Task: estimate the r2SCAN meta-GGA result for Ti₅Te₄ [I4/m, no. 87].
Answer: maximum local magnetic moment 1.19 μ_B, saturation magnetisation μ_0M_s 0.00 T, magnitude of the spin polarization at the Fermi level 0.00 % and energetic preference for ferromagnetism over the lowest-lying alternative ordering -52 meV per magnetic atom

Q: What does HSE06 hybrid DFT give for bismuth tantalate [C2/c, no. 15]?
A: The theoretical energy band gap is 4.1 eV.
As measured, BiTaO4 (phase not stated) has a band gap of 2.7 eV.

Q: What does r2SCAN meta-GGA give for the (110) surface of MgGaCrO4 [Imma] (remark: may be polar)?
A: The γ_surf is 1.9 J m-2.

Task: estimate the r2SCAN+U+rVV10 result for a (001)-oriented NaNi₂CoO₆ surface [C2/m, no. 12] (nonmagnetic calculation).
Answer: E_vac − E_VBM 4.5 eV

Task: estimate the r2SCAN meta-GGA result for Mn3Rh4PdAgIn3 [I-4m2] (remark: the magnetic order is undecided).
Answer: maximum local magnetic moment 4.09 μ_B, saturation magnetisation μ_0M_s 0.00 T, magnitude of the spin polarization at the Fermi level 0.00 % and energetic preference for ferromagnetism over the lowest-lying alternative ordering -1 meV per magnetic atom

Q: What does PET-MAD, by classical dynamics give for Na₁₁Sb₃S₁₆ [P1, no. 1] (element: Na, temperature: 600, vacancies: 2)?
A: The log10 Na self-diffusivity (or upper limit) in MD simulations with a universal machine-learned force field at T = 600 K and 2% Na-site vacancy concentration is -5.18 cm²/s, the log₁₀ of the MD-simulated 600 K Na ionic conductivity σ (Na vacancy fraction 2%, universal MLIP, may be an upper limit) is -0.17 S/cm and the Arrhenius activation energy of sodium diffusivity with 2% of sodium sites unoccupied from MD simulations using a foundation potential is 0.17 eV.

Task: estimate the r2SCAN meta-GGA result for CsAlO(TeO₃) [Pnma, no. 62].
Answer: V/N 19 Å³/atom

Q: What does r2SCAN+rVV10 give for V₂Mo₃O₁₂ [P2₁/c, no. 14]?
A: The maximum local magnetic moment is 1.38 μ_B, the saturation magnetisation μ_0M_s is 0.00 T and the energetic preference for ferromagnetism over the lowest-lying alternative ordering is -2 meV per magnetic atom.

Q: What does r2SCAN meta-GGA give for CsNi₁₄Al₈P₂ [P4/mmm, no. 123]?
A: The V/N is 13 Å³/atom.

Task: estimate the HSE06 hybrid DFT result for rock salt holmium monosulfide.
Answer: V/N 20 Å³/atom
Measurements on HoS (Fm-3m) find a volume of 20.36 Å³/atom (diffraction).

Task: estimate the r2SCAN meta-GGA result for a (20-21)-oriented FePd₃ surface [P-3m1, no. 164].
Answer: γ_surf 1.5 J m-2

Q: What does r2SCAN meta-GGA give for a (011) slab of TlCd₂O₂(BO₃) [P2/m, no. 10] (remark: may be polar)?
A: The γ_surf is 0.8 J m-2.